At the DFT (LDA) level, BaMn2Sb2 (I4/mmm) (+1% uniaxial strain along [100]) (remark: not the ground state) shows an average DOS within approximately ±0.2 eV of the Fermi level of 1.067 states/eV per atom, a spin polarization around the Fermi energy of -29.39 % and a largest single-site spin moment (m_max) of 3.144 Bohr magnetons. When BaMn2Sb2 (I4/mmm) is measured, the ordered moment is 3.83 μB (for Mn, at 6 K, by neutron diffraction, on a single crystal).
At the DFT (LDA) level, rhombohedral ScGaZnO4 (R3m) (+0.75% biaxial strain in the (0001) plane) shows a V/N of 11.1 Å^3/atom.